DFT results

Crystal  Symmetry  System  Functional  Remark  Result  expt.
SSeSn  -  2D sheet  DFT (PBEsol)  -  ionization potential (IP) 6.1 eV  -
Cu2NiSn  Amm2  -  revTPSS  -  DOS within ~0.2 eV of EF 0.439 states/eV per atom  -
Ge4Si3Sn3  Cm  -  GFN1-xTB (tight binding)  -  B0 64 GPa  -
Bi5SbTe6  P3m1  biaxial ε∥ = -1.5%, (0001) plane  GFN1-xTB (tight binding)  -  volume 30 Å³/atom  -
gallium antimonide  P6_3mc  constrained to the InSb lattice  MACE-MPA-0 (machine-learned potential)  -  Voigt–Reuss–Hill shear modulus 19.35 GPa; Hill Young's modulus EH 39.24 GPa; C11 39.60 GPa; C12 2.72 GPa; C13 -2.04 GPa; C33 44.58 GPa  unstrained GaSb (F-43m): Young's modulus = 85 GPa (polycrystal, 298 K); unstrained GaSb (phase not stated): shear modulus = 34.2 GPa (isotropic average)
Al5Mo  P6_322  -  DFT (r2SCAN)  -  volume 15 Å³/atom  volume = 15.43 Å³/atom (diffraction)
Cd4Mg2S3Se3  P3m1  at p = 6 GPa  HSE06@PBE  -  calculated Eg 2.1 eV  -
PdTe2  P-3m1  +1.12% shear strain between [1-100] and [0001]  DFT (PBEsol)  without LO-TO splitting  maximum zone-center phonon frequency (no LO-TO splitting) 186 cm⁻¹  -